| formula | symmetry | system | method | remark | calculated widest DOS gap near the Fermi level EF [eV] | calculated E_LUMO − E_HOMO [eV] | observed |
|---|---|---|---|---|---|---|---|
| trigonal Ga1 In1 S1 Se1 | P3m1, trigonal | - | PBE0@PBE | - | 2.141 | 2.141 | - |
| rhombohedral B1 Ga1 P2 | R3m, rhombohedral | In(Ga), 1 in every 7 substituted | HSE06@PBE | doubtful | 1.123 | 1.123 | - |
| hexagonal Al2 Ga1 N3 | P6_3mc, hexagonal | C(N) (next to 1 Al and 3 Ga), x_C = 4.17% | revPBE | - | 2.541 | 0.000 | Al2 Ga1 N3 (alloy, P63mc): band gap = 4.87 eV (film, optical transmittance and reflectance) |
| monoclinic Mo3 S5 Se1 | Cm, monoclinic | - | DFT (r2SCAN) | - | 0.847 | 0.847 | - |